Task: estimate the HSE06 hybrid DFT result for F6KNaPa in No. 147.
Answer: calculated Eg 3.42 eV

Q: What does HSE06 hybrid DFT give for AgGe2SbTe4 in No. 42?
A: The calculated Eg is 0.16 eV.

Task: estimate the HSE06 hybrid DFT result for Be2GeO7Pm2 in No. 113 (remark: 4f levels left out).
Answer: calculated Eg 6.28 eV

Task: estimate the HSE06 hybrid DFT result for C11H7O3Re in No. 2.
Answer: calculated Eg 4.61 eV

Q: What does r2SCAN meta-GGA give for B4C4Ta7 in No. 71?
A: The calculated Eg is 0.00 eV.

Task: estimate the HSE06 hybrid DFT result for Li3Se6TlU2 in No. 12.
Answer: calculated Eg 1.03 eV

Task: estimate the HSE06 hybrid DFT result for Hf3Pd4Bi4 in I-42m.
Answer: calculated Eg 0.35 eV

Q: What does HSE06 hybrid DFT give for Cr2MgMn4O12 in No. 5?
A: The calculated Eg is 2.75 eV.

Task: estimate the HSE06 hybrid DFT result for thortveitite (O7Sc2Si2) in No. 12.
Answer: calculated Eg 6.39 eV

Q: What does r2SCAN meta-GGA give for Al3AuPt2Zr3 in No. 189?
A: The calculated Eg is 0.00 eV.

Q: What does HSE06 hybrid DFT give for CrH7K3 in No. 42?
A: The calculated Eg is 4.64 eV.

Q: What does HSE06 hybrid DFT give for FGdS in No. 129?
A: The calculated Eg is 2.24 eV.
Measurements on FGdS (P4/nmm) find a band gap of 2.53 eV (optical absorption edge).

Q: What does HSE06 hybrid DFT give for AsN2U2 in No. 164?
A: The calculated Eg is 0.00 eV.

Task: estimate the r²SCAN+rVV10 result for GeSeBr2 in Pnna.
Answer: calculated Eg 2.25 eV

Q: What does HSE06 hybrid DFT give for AmCuRaS3 in No. 63?
A: The calculated Eg is 1.19 eV.

Q: What does HSE06 hybrid DFT give for C9H16N2O7S in No. 4?
A: The calculated Eg is 4.92 eV.

Task: estimate the HSE06 hybrid DFT result for Br6InKSr2 in No. 146.
Answer: calculated Eg 4.27 eV

Q: What does HSE06 hybrid DFT give for ordered In1.75Ga0.25O3 in No. 15?
A: The calculated Eg is 2.66 eV.

Task: estimate the r²SCAN+U result for K4MgNp3O12 in No. 229.
Answer: calculated Eg 2.50 eV

Task: estimate the HSE06 hybrid DFT result for HfMoN4Rb2 in No. 82.
Answer: calculated Eg 2.92 eV

Q: What does HSE06 hybrid DFT give for BaCF in C2/m?
A: The calculated Eg is 4.59 eV.

Task: estimate the HSE06 hybrid DFT result for AsGaGeSe in No. 156.
Answer: calculated Eg 1.15 eV

Q: What does HSE06 hybrid DFT give for BiPRb2Yb2 in No. 99?
A: The calculated Eg is 1.30 eV.

Q: What does HSE06 hybrid DFT give for C6H6MnO6S in No. 62?
A: The calculated Eg is 3.03 eV.

Task: estimate the HSE06 hybrid DFT result for Li2Cr2O7·2H2O in No. 15.
Answer: calculated Eg 4.10 eV

Q: What does HSE06 hybrid DFT give for P in No. 38?
A: The calculated Eg is 1.53 eV.
Measurements on P (black phosphorus, orthorhombic, Cmce) find a band gap of 0.34 eV (direct, bulk, approximate).

Task: estimate the HSE06 hybrid DFT result for KLiCdO2 in C2/m.
Answer: calculated Eg 2.62 eV

Q: What does r²SCAN+rVV10 give for C26H16N4O4 in P-1?
A: The calculated Eg is 1.71 eV.

Task: estimate the HSE06 hybrid DFT result for Ca6Se8Zr in No. 225.
Answer: calculated Eg 2.50 eV

Task: estimate the HSE06 hybrid DFT result for Cr3Cu2S8Sn in No. 166.
Answer: calculated Eg 0.00 eV

Task: estimate the HSE06 hybrid DFT result for Ag2Cu2Cl5 in P21/m.
Answer: calculated Eg 1.30 eV

Q: What does r2SCAN meta-GGA give for LiBiZnO4 in Imma?
A: The calculated Eg is 0.81 eV.